DFT results

Task: estimate the LDA result for Pb2ZrTiO6 in Pmm2 (-1.5% biaxial strain in the (001) plane).
Answer: computed minimum direct band gap 2.241 eV

Task: estimate the HSE06+D3 result for As3SbSe6 in No. 11 (ε_[100] = -1.6%, uniaxial).
Answer: computed minimum direct band gap 1.108 eV, strain energy 0.482 meV atom⁻¹ and uniaxial stress (tension positive) -0.367 GPa

Q: What does SCAN+rVV10 give for ordered Mg0.4Cd0.4Zn0.2S in No. 160?
A: The computed minimum direct band gap is 1.698 eV.

Task: estimate the MS1 result for chalcopyrite copper gallium disulfide (ε_[110] = -3%, uniaxial).
Answer: computed minimum direct band gap 1.222 eV
As measured, unstrained CuGaS2 (I-42d) has a band gap of 2.43 eV.

Q: What does GLLB-SC give for Cd2MgS2Se4Zn3 in No. 8?
A: The computed minimum direct band gap is 2.208 eV.

Q: What does WC give for Al2GaN3 in No. 44?
A: The computed minimum direct band gap is 3.201 eV.
Experimentally, Al2GaN3 (alloy, P63mc) has a band gap of 4.87 eV (film, optical transmittance and reflectance).

Q: What does HSE06+D3 give for ZrSe3 (zirconium triselenide) in No. 11 (+1.5% [010]/[100] shear strain)?
A: The computed minimum direct band gap is 1.315 eV, the strain energy is 0.455 meV atom⁻¹ and the shear stress is 0.413 GPa.

Task: estimate the PBEsol result for Al7As6P in No. 160 ((0001) in-plane biaxial strain of +1%).
Answer: computed minimum direct band gap 1.757 eV

Q: What does HSE06+D3(BJ) give for C6H4Br2O2S in Pc (-1% biaxial strain in the (001) plane)?
A: The computed minimum direct band gap is 4.158 eV and the hole conductivity effective mass (directional harmonic mean) is 3.967 m₀.

Task: estimate the r2SCAN result for Ba2S2Te2Zr in No. 139.
Answer: computed minimum direct band gap 0.288 eV

Q: What does PBEsol give for Ga2AlB2As5 in R3m (remark: doubtful: the gap is so narrow that the bands may be crossed or inverted)?
A: The computed minimum direct band gap is 0.039 eV.

Task: estimate the revPBE0 result for Zr4SnS10 in C2/m.
Answer: computed minimum direct band gap 2.504 eV